DFT (r2SCAN) gives Mg4SeTe3 [I-42m] (-1.6% biaxial strain in the (001) plane) a cell length a of 6.237 Å, a c-axis lattice parameter of 12.91 Å, a volumetric mass density of 3.697 g cm⁻³, an average nearest-neighbor distance of 2.664 Å, a smallest first-neighbour distance of magnesium of 2.594 Å and a longest Mg bond length in the first coordination shell of 2.793 Å.
DFT-PBEsol gives Ga2AlPAs2 [P3m1] a cell length a of 3.957 Å, a c-axis lattice parameter of 9.687 Å, a volumetric mass density of 4.390 g cm⁻³, an average nearest-neighbor distance of 2.406 Å, a smallest first-neighbour distance of phosphorus of 2.366 Å and a longest P bond length in the first coordination shell of 2.399 Å.
r²SCAN+D3(BJ) gives TiMoS₂Te₂ [P3m1] a cell length a of 3.438 Å, a c-axis lattice parameter of 13.07 Å, a volumetric mass density of 5.751 g cm⁻³ and an average nearest-neighbor distance of 2.527 Å.
As measured, SrBi2O4 (C2/m) has a = 19.301, b = 4.356, c = 6.105 Å (X-ray powder diffraction, on the paper's own axes) and a density of 7.392 g/cm³ (from XRD lattice parameters). r²SCAN+D3(BJ) predicts that SrBi₂O₄ [C2/m] has a cell length a of 19.27 Å, a lattice constant b of 4.328 Å, a c-axis lattice parameter of 6.037 Å, a volumetric mass density of 7.530 g cm⁻³, an average nearest-neighbor distance of 2.126 Å and an interaxial angle β in the conventional cell of 93.92 degrees.
DFT (r2SCAN) predicts that Y₂ScInN₄ [P4mm] (+1% biaxial strain in the (001) plane) has a cell length a of 3.412 Å, a c-axis lattice parameter of 9.372 Å, a volumetric mass density of 5.989 g cm⁻³, an average nearest-neighbor distance of 2.274 Å, a smallest first-neighbour distance of scandium of 2.196 Å and a longest Sc bond length in the first coordination shell of 2.413 Å.
DFT (r2SCAN) predicts that CdPbSe₂ [P4/mmm] has a cell length a of 4.206 Å, a c-axis lattice parameter of 5.947 Å, a volumetric mass density of 7.536 g cm⁻³ and an average nearest-neighbor distance of 2.974 Å.
r²SCAN+rVV10 gives ScGeSe₃ [Cmc2₁] a cell length a of 3.777 Å, a lattice constant b of 18.91 Å, a c-axis lattice parameter of 6.701 Å, a volumetric mass density of 4.919 g cm⁻³, an average nearest-neighbor distance of 2.563 Å and a smallest first-neighbour distance of selenium of 2.478 Å.
When Ti (P63/mmc) is measured, a = 2.95, c = 4.683 Å (α, hcp, commercially pure) and the density is 4.5 g/cm³ (α, hexagonal). DFT-PBEsol predicts that alpha-Ti has a cell length a of 2.902 Å, a c-axis lattice parameter of 4.586 Å, a volumetric mass density of 4.752 g cm⁻³, an average nearest-neighbor distance of 2.840 Å, a smallest first-neighbour distance of titanium of 2.840 Å and a longest Ti bond length in the first coordination shell of 2.902 Å.
DFT (r2SCAN) predicts that RbKMg₂P₂ [P4mm] has a cell length a of 4.465 Å, a c-axis lattice parameter of 7.790 Å, a volumetric mass density of 2.514 g cm⁻³ and an average nearest-neighbor distance of 2.903 Å.
DFT (r2SCAN) predicts that CdZn₄Se₄Te [R3m] (+1.6% biaxial strain in the (11-20) plane) has a cell length a of 4.151 Å, a c-axis lattice parameter of 51.94 Å, a volumetric mass density of 5.328 g cm⁻³, an average nearest-neighbor distance of 2.517 Å, a smallest first-neighbour distance of tellurium of 2.658 Å and a longest Te bond length in the first coordination shell of 2.755 Å.
DFT (r2SCAN) predicts that ZrTa₂C [Cmmm] (+1% biaxial strain in the (001) plane) has a cell length a of 4.883 Å, a lattice constant b of 8.817 Å, a c-axis lattice parameter of 3.071 Å, a volumetric mass density of 11.68 g cm⁻³, an average nearest-neighbor distance of 2.218 Å and a smallest first-neighbour distance of carbon of 2.143 Å.
DFT (r2SCAN) gives Pt₂AuHg₃ [P4/mmm] (at 3 GPa) a cell length a of 2.979 Å, a c-axis lattice parameter of 12.07 Å, a volumetric mass density of 18.43 g cm⁻³, an average nearest-neighbor distance of 2.887 Å and a mean bond length between the Hg site and its 12 nearest neighbours of 2.935 Å.
DFT (r2SCAN) gives HfPdAgAl [F4̄3m] (at 5 GPa) a cell length a of 6.400 Å, a volumetric mass density of 10.63 g cm⁻³, an average nearest-neighbor distance of 2.771 Å, a smallest first-neighbour distance of hafnium of 2.771 Å, a longest Hf bond length in the first coordination shell of 2.771 Å and a volumetric strain of -3.045 %.
DFT (r2SCAN) gives CaMg₃ [P6₃/mmc] a cell length a of 6.834 Å, a c-axis lattice parameter of 5.298 Å, a volumetric mass density of 1.751 g cm⁻³ and an average nearest-neighbor distance of 3.266 Å.
DFT (r2SCAN) predicts that In7PAs6 [R3m] (at 6 GPa) has a cell length a of 4.181 Å, a c-axis lattice parameter of 71.68 Å, a volumetric mass density of 5.896 g cm⁻³, an average nearest-neighbor distance of 2.554 Å, a smallest first-neighbour distance of arsenic of 2.565 Å and a longest As bond length in the first coordination shell of 2.574 Å.
DFT (r2SCAN) predicts that CdSiPAs [I2₁2₁2₁] has a cell length a of 5.763 Å, a lattice constant b of 5.843 Å, a c-axis lattice parameter of 10.71 Å, a volumetric mass density of 4.537 g cm⁻³ and an average nearest-neighbor distance of 2.368 Å.
DFT (r2SCAN) predicts that W₃S₈O [Cmmm] (at 2 GPa) has a cell length a of 9.025 Å, a lattice constant b of 15.56 Å, a c-axis lattice parameter of 4.394 Å, a volumetric mass density of 4.435 g cm⁻³, an average nearest-neighbor distance of 2.256 Å and a smallest first-neighbour distance of oxygen of 2.197 Å.
DFT (r2SCAN) gives Mg2Cd3S5 [R-3m] a cell length a of 3.790 Å, a c-axis lattice parameter of 46.47 Å, a volumetric mass density of 4.707 g cm⁻³ and an average nearest-neighbor distance of 2.663 Å.
In the lab, IrBiS (P213) shows a = 6.143 Å (pyrite type, 298 K, ordered) and a density of 12.41 g/cm³ (pyrite type, 298 K, ordered, X-ray density). DFT (r2SCAN) predicts that changchengite (IrBiS) has a cell length a of 6.190 Å, a volumetric mass density of 12.13 g cm⁻³ and an average nearest-neighbor distance of 2.524 Å.
DFT (r2SCAN) predicts that CaS₃ [Aea2] (-0.75% biaxial strain in the (001) plane) has a cell length a of 6.671 Å, a lattice constant b of 7.731 Å, a c-axis lattice parameter of 6.895 Å, a volumetric mass density of 2.545 g cm⁻³, an average nearest-neighbor distance of 2.271 Å and a smallest first-neighbour distance of sulfur of 2.072 Å.
r²SCAN+D3(BJ) gives Sb₂O₂S [P2₁/m] a cell length a of 5.672 Å, a lattice constant b of 3.468 Å, a c-axis lattice parameter of 11.00 Å, a volumetric mass density of 4.804 g cm⁻³, an average nearest-neighbor distance of 2.092 Å and an interaxial angle β in the conventional cell of 100.8 degrees.
DFT (r2SCAN) gives Cd₃Se₂Te [Imm2] a cell length a of 4.443 Å, a lattice constant b of 13.32 Å, a c-axis lattice parameter of 6.258 Å, a volumetric mass density of 5.586 g cm⁻³ and an average nearest-neighbor distance of 2.685 Å.
DFT (r2SCAN) gives BaRhCoAs₂ [I4̄m2] a cell length a of 3.950 Å, a c-axis lattice parameter of 13.08 Å, a volumetric mass density of 7.306 g cm⁻³ and an average nearest-neighbor distance of 2.588 Å.
Experimentally, Li2PtO3 (C2/m) has a = 5.184 Å (on the paper's own axes). DFT (r2SCAN) predicts that Li₂PtO₃ [C2/m] (+2.25% uniaxial strain along [100]) has a cell length a of 5.312 Å, a lattice constant b of 8.912 Å, a c-axis lattice parameter of 5.079 Å, a volumetric mass density of 7.601 g cm⁻³, an average nearest-neighbor distance of 2.057 Å and a smallest first-neighbour distance of platinum of 2.028 Å.